1. Cs2Na2Mg4SbAs3 (#107): r2SCAN theoretical band gap 1.3 eV
2. magnesium sulfate (#82): MS0 volume 17 Å³ per atom [expt.: MgSO4 (Pnma): volume 11.39 Å³/atom (300 K, diffraction)]